r2SCAN predicts that EuMnCoP2 (I-4m2) (remark: doubtful: it relaxed to a cell whose proportions differ from the given one's by over 8%; without LO-TO splitting) has a highest optical phonon frequency at Γ of 368 cm-1.
vdW-DF-cx gives TaS2 (P-3m1) (on the lattice of TaSe2) (remark: without LO-TO splitting) a highest optical phonon frequency at Γ of 351 cm-1. In the lab, unstrained TaS2 (2H, P63/mmc) shows a highest zone-centre phonon of 400 cm⁻¹ (Raman spectroscopy).